At the PBEsol level, In2NAs (P3m1) (on the lattice of In2NP) (remark: without LO-TO splitting) shows a highest zone-center phonon of 505 cm⁻¹.
At the WC level, ordered PbSe0.25Te0.75 (P3m1) (remark: doubtful: it includes the strain energy of another functional's geometry) shows a formation energy of -0.24 eV per atom.
At the PBEsol level, Zr3GeO8 (P-43m) shows a volume of 10.7 Å³ per atom. In experiments on Zr3GeO8 (I-42m), the volume is 10.91 Å³/atom (diffraction).
At the LDA level, IrRu5MoW (Amm2) shows a computed band gap of 0.00 eV.
According to vdW-DF-C09, ordered WS0.25Se1.75 (P3m1) has an electron effective mass of 0.49 electron masses.
According to LDA, SbFe3O6 (R3) has a density of states within about 0.2 eV of the Fermi level of 0.716 states/eV per atom, a spin polarisation near the Fermi level of -21.78 % and a largest spin moment on one atom of 3.288 μB.
According to r²SCAN, ordered W0.75Mo0.25Ge0.25Si1.75 (Cm) (+2.4% biaxial strain in the (001) plane) has a lattice constant a of 8.688 Å, a lattice constant b of 3.304 Å, a lattice constant c of 12.38 Å, a density of 8.970 g/cm³, a mean distance to the nearest neighbour of 2.620 Å and a shortest distance from Ge to its first shell of neighbours of 2.637 Å.
According to r²SCAN, ZrSi3O8 (P3) (at 1.5 GPa) has a lattice constant a of 5.135 Å, a lattice constant c of 9.134 Å, a density of 2.417 g/cm³, a mean distance to the nearest neighbour of 1.637 Å and a mean distance from the Zr site to its 4 nearest neighbours of 1.950 Å.
At the r²SCAN level, ordered In0.5Al0.5P0.5Sb0.5 (P-4m2) shows a computed smallest direct gap of 0.534 eV.
At the PET-MAD-S 1.6 (machine-learned potential) level, Sn2Cu5Ag (Pm) (+2% biaxial strain in the (010) plane) shows an energy relative to the unstrained cell of 4.904 meV/atom and a mean in-plane stress, positive in tension of 2.585 GPa.
According to rVV10, ZnO (P4/mmm) (-2.4% biaxial strain in the (001) plane) has an energy relative to the unstrained cell of 27.41 meV/atom and a mean in-plane stress, positive in tension of -13.65 GPa.
According to Stillinger-Weber (force field), Zn2CdTe3 (I-4m2) (+4.5% shear strain between [001] and [110]) has a lowest optical phonon at the zone centre (negative if imaginary) of 60.81 cm⁻¹.
According to PBE, Mn2Mg2N (P4/mmm) (remark: not the ground state) has a volume of 13.8 Å³ per atom.
At the LDA level, InScGeO (R-3m) (remark: doubtful: it includes the strain energy of another functional's geometry) shows a formation energy of -1.19 eV per atom.
At the PBE level, GeSc2Se2Te2 (I-4m2) shows a volume of 26.9 Å³ per atom.
According to PBE, Co2PI (P-6m2) has a formation energy of 0.03 eV per atom.
According to PBE, Au3TlNI (P3m1) (remark: doubtful: it includes the strain energy of another functional's geometry) has a formation energy of 0.44 eV per atom.
At the PBE level, Cu5Fe3 (Pmm2) shows a density of 8.381 g/cm³, a mean distance to the nearest neighbour of 2.536 Å, a lattice constant a of 2.538 Å, a lattice constant b of 7.242 Å, a lattice constant c of 5.230 Å and a mean distance from the Cu site to its 12 nearest neighbours of 2.573 Å.
At the HSEsol level, Cu4SiCO6 (C2) (at 8 GPa) shows a computed band gap of 3.00 eV.
At the WC level, Ti3CN2 (Immm) (-1.2% biaxial strain in the (010) plane) shows a density of states within about 0.2 eV of the Fermi level of 0.354 states/eV per atom.
At the WC level, GeSb2Se4 (I-4m2) (at 4 GPa) shows a volume of 24.6 Å³ per atom.
According to revTPSS, NiIr3Si4 (R3) (remark: doubtful: it includes the strain energy of another functional's geometry) has a formation energy of -0.65 eV per atom.
At the PBEsol level, NbNaO2S (P4/mmm) (at 5 GPa) shows a volume of 14.7 Å³ per atom.
According to PET-OMat-S (machine-learned potential), L12 GaFe3 (-1.5% uniaxial strain along [001]) has an energy relative to the unstrained cell of 0.381 meV/atom and a uniaxial stress, positive in tension of -0.691 GPa.
At the PBEsol level, Al5In2 (I4/mmm) shows a lattice constant a of 2.951 Å, a lattice constant c of 30.61 Å, a density of 4.544 g/cm³ and a mean distance to the nearest neighbour of 2.883 Å.
According to PET-OMat-S (machine-learned potential), MnSiO4 (Cmmm) (remark: not the ground state) has a lowest optical phonon at the zone centre (negative if imaginary) of 131.6 cm⁻¹.
At the MACE-MPA-0 (machine-learned potential) level, TiO2 (Fd-3m) (+2.4% biaxial strain in the (001) plane) shows a volume of 25.0 Å³ per atom. When unstrained TiO2 (P42/mnm) is measured, the volume is 10.41 Å³/atom (diffraction).
At the PBEsol level, ordered Mg0.5Zn0.5SiN2 (Pc) (at 10 GPa) shows a computed smallest direct gap of 4.394 eV.
According to GFN1-xTB (tight binding), InP (+3.6% shear strain between [110] and [001]) has a lowest optical phonon at the zone centre (negative if imaginary) of 329.0 cm⁻¹.
According to vdW-DF, Ir3TiO8 (C2/m) (at 2.5 GPa) has a density of states within about 0.4 eV of the Fermi level of 0.437 states/eV per atom.
According to PET-MAD-S 1.6 (machine-learned potential), WC-type TaAs (+3% biaxial strain in the (0001) plane) (remark: without LO-TO splitting) has a highest zone-center phonon of 245 cm⁻¹. In the lab, TaAs (I41md) shows a highest zone-centre phonon of 261 cm⁻¹ (at room temperature, by polarised Raman scattering, on a single crystal).
At the BLYP level, Co5PtFeMn (Pmmm) (-3.6% uniaxial strain along [001]) shows a density of states within about 0.2 eV of the Fermi level of 1.540 states/eV per atom, a spin polarisation near the Fermi level of 2.64 % and a largest spin moment on one atom of 2.452 μB.